Simulation summary

Crystal & Space group & System & Method & Result & measured \\
\hline
cubic MnPtSb & F$\bar{4}$3m & point defect Pb$_{Sb}$, substituted fraction x = 1/8 & PBE & density of states N(E) averaged over approximately E$_F$ ± 0.4 eV 0.342 states/eV per atom; near-E$_F$ spin polarization 47.28 %; cell spin magnetic moment 31.68 μB; maximum local spin moment 3.885 μB & - \\
Ti3Al5 & Pmmm & - & PBE & density of states N(E) averaged over approximately E$_F$ ± 0.4 eV 0.588 states/eV per atom & - \\
Cu3SbSe4 & I-42m & - & r²SCAN & density of states N(E) averaged over approximately E$_F$ ± 0.4 eV 0.339 states/eV per atom & - \\
rhombohedral Li$_2$ZrRh$_4$Bi & R$\bar{3}$m & - & PBE & density of states N(E) averaged over approximately E$_F$ ± 0.4 eV 0.338 states/eV per atom & - \\
orthorhombic SrPd$_2$Ge$_2$ & Fmmm & - & r²SCAN & density of states N(E) averaged over approximately E$_F$ ± 0.4 eV 0.508 states/eV per atom & - \\
hexagonal Ge$_3$C & P6$_3$mc & neutral point defect Cu$_{i}$, 32-atom host supercell & r²SCAN & density of states N(E) averaged over approximately E$_F$ ± 0.4 eV 0.180 states/eV per atom & - \\
orthorhombic ordered Hf$_{0.25}$Zr$_{0.75}$N & Cmmm & - & r²SCAN & density of states N(E) averaged over approximately E$_F$ ± 0.4 eV 0.314 states/eV per atom & - \\
2H-BaCoO$_3$ & - & - & PBEsol & density of states N(E) averaged over approximately E$_F$ ± 0.4 eV 0.448 states/eV per atom; near-E$_F$ spin polarization -70.94 %; maximum local spin moment 0.773 μB & ordered moment = 0.53 μB (hexagonal, chains of face-sharing CoO6 octahedra, for Co, neutron powder diffraction) \\
orthorhombic Ta$_3$VW$_2$N$_6$ & Pmm2 & point defect O$_{N}$ (next to 4 Ta and 2 W), 16.7% O doping & LDA & density of states N(E) averaged over approximately E$_F$ ± 0.4 eV 0.486 states/eV per atom & - \\
TiNbAl6 & Cmmm & - & PBE & density of states N(E) averaged over approximately E$_F$ ± 0.4 eV 0.330 states/eV per atom & - \\
trigonal Nb$_3$VSe$_4$Te$_4$ & P3m1 & - & LDA & density of states N(E) averaged over approximately E$_F$ ± 0.4 eV 0.728 states/eV per atom; near-E$_F$ spin polarization -3.34 %; maximum local spin moment 0.871 μB & - \\
tetragonal Hf$_3$Ge$_2$ & P4/mbm & point defect As$_{Ge}$, substituted fraction x = 1/12 & PBEsol & density of states N(E) averaged over approximately E$_F$ ± 0.4 eV 0.606 states/eV per atom & - \\
tetragonal ordered Hf$_{0.5}$Zr$_{0.5}$V$_2$H$_4$ & I$\bar{4}$ & - & r²SCAN & density of states N(E) averaged over approximately E$_F$ ± 0.4 eV 0.451 states/eV per atom & - \\
cubic Li & Fm$\bar{3}$m & - & PBE & density of states N(E) averaged over approximately E$_F$ ± 0.4 eV 0.509 states/eV per atom; Drude plasma energy ħω_p averaged over directions 6.653 eV; product of resistivity and electron mean free path, averaged over directions 9.340 10⁻¹⁶ Ω m² & Li (Im-3m): plasma energy = 6.4 eV (Drude fit to optical data) \\
hexagonal MoPI & P6$_3$mc & point defect Te$_{I}$, substituted fraction x = 1/8 & rev-vdW-DF2 & density of states N(E) averaged over approximately E$_F$ ± 0.4 eV 0.283 states/eV per atom & - \\
orthorhombic NbWCN & Pmm2 & - & LDA & density of states N(E) averaged over approximately E$_F$ ± 0.4 eV 0.128 states/eV per atom & - \\